LaSc3Zn2 in P4/mmm
functional: r2SCAN meta-GGA
g(EF): 0.70 per eV per atom

AgO in P21/c
functional: GW (G0W0 from HSE06)
calculated energy band gap: 0.98 eV
lab value: band gap 1.1 eV (upper end of a quoted experimental range)

La₃Ir₂PtZn₃ in No. 189
functional: r2SCAN meta-GGA
La 5d projected DOS at the Fermi level (states/eV per La atom): 0.71
La 4f projected DOS at the Fermi level (states/eV per La atom): 0.089
Ir 5d projected DOS at the Fermi level (states/eV per Ir atom): 0.28
Pt 5d projected DOS at the Fermi level (states/eV per Pt atom): 0.14
Zn 3d projected DOS at the Fermi level (states/eV per Zn atom): 0.007

SrCaZnSbAs in Cmc21
functional: r2SCAN+rVV10 shifted to the HSE06 gap
calculated onset–gap separation (E_onset − E_gap): 1.13 eV
absorption threshold for vertical transitions at α = 10 μm⁻¹: 2.25 eV
direct absorption coefficient at 589 nm: 5.7 per μm
η_max of an ideal 0.5 μm thick solar cell (direct transitions only): 7.5 %

CsCaBiCl₆ in No. 149
functional: r2SCAN+rVV10
average volume per atom: 36.0 Å³ per atom

V₂IrN in No. 166, 193Ir Mössbauer spectrum
functional: r2SCAN meta-GGA
iridium isomer shift referenced to metallic iridium: 0.53 mm/s

double perovskite Sr₂LuRuO₆
functional: r2SCAN meta-GGA
single-crystal elastic constant C11: 248 GPa
single-crystal elastic constant C12: 128 GPa
single-crystal elastic constant C13: 99.5 GPa
single-crystal elastic constant C22: 249 GPa
single-crystal elastic constant C23: 81.5 GPa
single-crystal elastic constant C33: 291 GPa

MgAu₈Al₂ in No. 12
functional: r2SCAN meta-GGA
zz component of the Mg electric-field-gradient tensor in its principal axis system: -0.84 ×10²¹ V/m²
EFG asymmetry parameter η at the Mg site: 0.04
absolute value of eQV_zz/h at the magnesium nucleus: 4.03 MHz
maximum magnesium nuclear quadrupole resonance (NQR) frequency: 1.21 MHz
zz component of the Al electric-field-gradient tensor in its principal axis system: 1.56 ×10²¹ V/m²
EFG asymmetry parameter η at the Al site: 0.29